Calculated properties

We ran r2SCAN meta-GGA on a neutral vacant cadmium site (Va_Cd) (site 2 of 2) in Cd2SeSO8 in No. 6 (relative to the pure elements, supercell of 24 atoms) (remark: doubtful: it includes the strain energy of another functional's geometry) and found that its formation enthalpy is 6.70 eV. When the (100) surface of orthorhombic ordered InAs<sub>0.5</sub>Sb<sub>0.5</sub> in #31 (film thickness 4.5 Å) is calculated with PBE+D4, the ionization potential (IP) is 4.91 eV. When the (10-10) surface of trigonal TiZr<sub>2</sub>N<sub>3</sub> in #164 (film thickness 8.3 Å) is calculated with GGA-PBE, the surface energy per unit area is 2.53 J m⁻². When neutral antisite Ga on the Al sublattice (GaAl) in orthorhombic GaAlAsSb in #25 (pure-element reservoirs, 32-atom supercell) is calculated with GGA-PBE, the formation enthalpy is 0.13 eV. When the (11-20) surface of rhombohedral PbSiC<sub>2</sub> in #160 (film thickness 10.2 Å) is calculated with GGA-PBEsol, the nearest-neighbor distance averaged over all atoms is 1.954 angstrom, the geometric slab thickness excluding atomic radii is 9.917 angstrom and the shortest interatomic distance d<sub>min</sub> is 1.796 angstrom. We ran GGA-PBEsol on a 2D sheet of SnPtS<sub>2</sub>Se<sub>2</sub> and found that its electron affinity is 4.71 eV. We ran r2SCAN meta-GGA on a Sb atom occupying a Mo lattice site (SbMo) in hexagonal TiMoN<sub>2</sub> in #187 (25% Sb-doped) and found that its DOS within ~0.4 eV of E<sub>F</sub> is 0.380 states/eV per atom. When monoclinic TaNbWSe<sub>2</sub>S<sub>4</sub> in #8 is calculated with r²SCAN+D3(BJ)-ATM (remark: doubtful: the average over energy may be far from the value at the Fermi level itself, and can even change the other way), the DOS within ~0.4 eV of E<sub>F</sub> is 0.345 states/eV per atom. We ran HSE06 hybrid DFT on monoclinic In<sub>4</sub>Ga<sub>3</sub>AlN<sub>8</sub> in #8 and found that its theoretical width of the largest electronic gap close to E<sub>F</sub> is 1.701 eV and its theoretical highest occupied to lowest unoccupied eigenvalue gap is 1.701 eV. We ran GGA-PBE on the (10-10) surface of trigonal CuNiTe<sub>2</sub> in #164 (film thickness 14.3 Å) and found that its nearest-neighbor distance averaged over all atoms is 2.629 angstrom, its geometric slab thickness excluding atomic radii is 13.12 angstrom and its shortest interatomic distance d<sub>min</sub> is 2.565 angstrom. When the (110) surface of L10 PdNi (film thickness 9.4 Å) is calculated with GGA-PBEsol, the nearest-neighbor distance averaged over all atoms is 2.539 angstrom, the geometric slab thickness excluding atomic radii is 7.612 angstrom and the shortest interatomic distance d<sub>min</sub> is 2.486 angstrom. We ran GGA-PBE on the (110) surface of θ-alumina in #12 (film thickness 11.4 Å) and found that its electron affinity is 3.15 eV. As measured, Al2O3 (phase not stated) has an electron affinity of 1.35 eV. We ran PBE+rVV10L on a film, in (001) orientation, of W (tungsten) (roughly 8 angstroms thick) and found that its DOS within ~0.2 eV of E<sub>F</sub> is 0.816 states/eV per atom. When a neutral N self-interstitial (N<sub>i</sub>) in hexagonal Ca<sub>6</sub>MnN<sub>5</sub> in #193 (24 atoms per supercell) is calculated with GGA-PBEsol, the largest atomic shift in the host crystal is 0.337 angstrom. We ran GGA-PBEsol on PbSn in Pmma and found that its lattice constant a is 4.749 angstrom, its b is 4.770 angstrom, its length of lattice vector c is 6.718 angstrom, its mass per unit volume is 7.112 g/cm³, its nearest-neighbor distance averaged over all atoms is 2.887 angstrom and its shortest interatomic distance d<sub>min</sub> is 2.861 angstrom. When an Ag atom occupying an Au lattice site (AgAu) in rhombohedral PdAu in #166 (biaxially strained by +0.8% in the (0001) plane ({111} in cubic notation), substituted fraction 1/16) is calculated with GGA-PBEsol (remark: doubtful), the DOS within ~0.4 eV of E<sub>F</sub> is 0.655 states/eV per atom. We ran GGA-PBEsol on a N atom occupying an O lattice site (NO) in alpha-cristobalite germanium dioxide in #92 (substituted fraction x = 1/16) and found that its theoretical width of the largest electronic gap close to E<sub>F</sub> is 1.881 eV and its theoretical highest occupied to lowest unoccupied eigenvalue gap is 1.011 eV. Experiment gives undoped GeO2 (rutile, P42/mnm) an optical gap of 5.35 eV (direct-allowed transition). We ran GGA-PBE on a film, in (110) orientation, of HgTe (mercury telluride) (roughly 14 angstroms thick) and found that its theoretical bandgap energy is 0.25 eV. We ran mBJ on rhombohedral ordered Mg<sub>0.5</sub>Zn<sub>0.5</sub>Se in #166 and found that its theoretical width of the largest electronic gap close to E<sub>F</sub> is 1.507 eV and its theoretical highest occupied to lowest unoccupied eigenvalue gap is 1.507 eV. When the (001) surface of monoclinic MgSnO<sub>3</sub> (magnesium metastannate) in #12 (film thickness 6.0 Å) is calculated with GGA-PBEsol, the ionization potential (IP) is 6.93 eV. When monoclinic ordered NiGe<sub>0.5</sub>Si<sub>0.5</sub> in #11 is calculated with GGA-PBEsol, the average volume per atom is 12.5 Å^3/atom. We ran rev-vdW-DF2 on tetragonal Pb<sub>2</sub>ZnO<sub>3</sub> in #99 and found that its lattice constant a is 4.006 angstrom. We ran GGA-PBE on the (010) surface of monoclinic ordered Hf<sub>0.5</sub>Ti<sub>0.5</sub>O<sub>2</sub> in #11 (film thickness 7.3 Å) and found that its theoretical bandgap energy is 3.44 eV. When Hf0.5Ti0.5O2 (orthorhombic, Pbcn) is measured, the optical gap is 3.42 eV (film, annealed, indirect allowed transition, XPS Hf:Ti 0.38:0.62, optical absorption). When the (11-20) surface of trigonal Sn<sub>2</sub>PbSeTe<sub>2</sub> in #156 (film thickness 8.8 Å) is calculated with GGA-PBEsol, the electron affinity is 3.97 eV. When orthorhombic Ba<sub>2</sub>Ge in #62 is calculated with PET-MAD-S 1.6 (machine-learned potential), the average volume per atom is 38.9 Å^3/atom. Experiment gives Ba2Ge (Pnma) a volume of 38.42 Å³/atom (diffraction). When rhombohedral GaBP<sub>2</sub> in #160 is calculated with PET-OMat-S (machine-learned potential), the isotropic shear modulus μ (Hill approximation) is 71.37 GPa, the VRH-averaged elastic modulus E is 174.3 GPa, the elastic tensor component C<sub>11</sub> is 188.9 GPa, the elastic tensor component C<sub>12</sub> is 47.49 GPa, the elastic tensor component C<sub>13</sub> is 54.18 GPa and the elastic tensor component C<sub>33</sub> is 260.8 GPa. We ran GGA-PBE on the (110) surface of zinc-blende boron phosphide (film thickness 20.9 Å) and found that its ionization potential (IP) is 5.49 eV. We ran GGA-PBE on the (010) surface of orthorhombic Li<sub>2</sub>TaNbO<sub>6</sub> in #38 (film thickness 10.0 Å) and found that its nearest-neighbor distance averaged over all atoms is 1.896 angstrom, its geometric slab thickness excluding atomic radii is 9.244 angstrom and its shortest interatomic distance d<sub>min</sub> is 1.771 angstrom. When Sn5Si3 in P-43m is calculated with GFN1-xTB (tight binding), the average volume per atom is 28.9 Å^3/atom. We ran GGA-PBE on rhombohedral Hf<sub>3</sub>Ti<sub>2</sub>CN<sub>4</sub> in #160 and found that its lattice constant a is 3.163 angstrom and its length of lattice vector c is 38.31 angstrom. We ran DFT-LDA on a 2D sheet of rhombohedral ordered InTe<sub>0.5</sub>Se<sub>0.5</sub> in #160 (N = 2 layers) (remark: doubtful) and found that its ionization potential (IP) is 5.20 eV. We ran PET-OMat-S (machine-learned potential) on Y2Re4SiGeC2 in Amm2 and found that its bulk modulus B<sub>0</sub> is 198 GPa.